Computed values

1. ScBiS$_{3}$ (P2$_{1}$/m, #11), (100) surface, slab thickness = 12.2 Å: optB86b-vdW ionization potential 6.67 eV
2. CuAgB$_{2}$C$_{8}$N$_{8}$ (F$\bar{4}$3m, #216): B1WC (remark: doubtful: it includes the strain energy of another functional's geometry) energy of mixing from CuBC4N4 and AgBC4N4 in the P-43m structure 21.06 meV/atom
3. rock-salt TiN (Fm-3m), Al substituting for Ti, 1 in 16: LAK (remark: doubtful: it includes the strain energy of another functional's geometry) substitution energy 1.45 eV
4. AgZnInTe$_{3}$ (Cm, #8), (010) surface, slab thickness = 6.7 Å: HSE calculated smallest direct gap 1.828 eV
5. AuInSn2 (R3m), (11-20) surface, 6.5 Å film: r²SCAN mean distance to the nearest neighbour 2.818 Å, distance between the film's outermost nuclei 5.234 Å, shortest distance between two atoms 2.766 Å
6. Ba2Mg2Ga (C2/c): SevenNet-0 (machine-learned potential) (remark: without LO-TO splitting) top optical phonon 171 cm⁻¹
7. LaMn$_{3}$Ge$_{2}$ (P6$_{3}$/mmc, #194): GGA-PBEsol transverse speed of sound in a polycrystal 2.568 km/s, elastic Debye temperature 335.5 K
8. Fe2Pd8Ag (C2/m), (100) surface, 13.2 Å film: GGA-PBEsol surface energy 2.13 J/m²
9. Ru$_{3}$Pt$_{5}$ (P4/mmm, #123): GGA-PBEsol energy of formation 0.02 eV per atom
10. rhombohedral Al4C3 (R-3m), Li substituting for Al (site 2 of 2), 1 in 16: HSE (remark: doubtful: the moment doesn't fit the electron count, so bands are partly filled on this k-mesh) calculated widest gap near the Fermi level 2.096 eV, calculated gap between filled and empty levels 0.000 eV, net spin moment of the cell 0.750 μB, largest spin moment on one atom 0.246 μB [experiment: undoped Al4C3 (R-3m): band gap = 2.3 eV (single crystal, optical absorption)]
11. Y$_{3}$ZnAl$_{2}$ (P4/mmm, #123), silicon substitutional on aluminum (Si$_{\mathrm{Al}}$), sublattice concentration 1/8: HSEsol density of states within about 0.4 eV of the Fermi level 0.385 states/eV per atom
12. Pd$_{7}$Sn$_{4}$Pb$_{4}$ (Pm, #6): LDA (remark: doubtful: it includes the strain energy of another functional's geometry) energy of formation -0.31 eV per atom
13. CsVI$_{3}$ (P6$_{3}$/mmc, #194): r²SCAN (remark: not the ground state) largest spin moment on one atom 2.796 μB [experiment: ordered moment = 1.64 μB (for V, extrapolated to 0 K, by neutron scattering)]
14. ordered ZnSe$_{0.75}$Te$_{0.25}$ (Amm2, #38), bismuth substitutional on tellurium (Bi$_{\mathrm{Te}}$), sublattice concentration 1/4: HSE substitution energy 2.41 eV
15. ordered Cs$_{0.5}$Rb$_{0.5}$MgBi (P4mm, #99), neutral bismuth vacancy (V$_{\mathrm{Bi}}$) (site 2 of 2), 48-site supercell: r²SCAN (remark: doubtful: the moment doesn't fit the electron count, so bands are partly filled on this k-mesh) net spin moment of the cell 0.514 μB, largest spin moment on one atom 0.030 μB
16. Cs2BaSn2S4 (C2/m): GGA-PBEsol volume 32.3 Å³ per atom